3R-WS2, at 2 GPa
functional: rev-vdW-DF2
average volume per atom: 17.3 Å³ per atom
observed: WS2 (R3m) at ambient pressure: volume = 17.74 Å³/atom (diffraction)